{"formula": "Nb6Fe7", "sg": "R-3m, no. 166", "case": "at 8 GPa", "xc": "DFT-r2SCAN", "electronic density of states near the Fermi level (within about 0.4 eV) [states/eV per atom]": 0.912, "degree of spin polarisation around EF [%]": 2.79, "largest single-site spin moment (m_max) [μ_B]": 2.199}
{"formula": "C24H16N2", "sg": "P21/c", "xc": "rVV10", "remark": "doubtful: the cell isn't fully relaxed", "cell volume per atom [Å^3/atom]": 9.2, "experiment": "volume 9.37 Å³/atom (113 K, diffraction)"}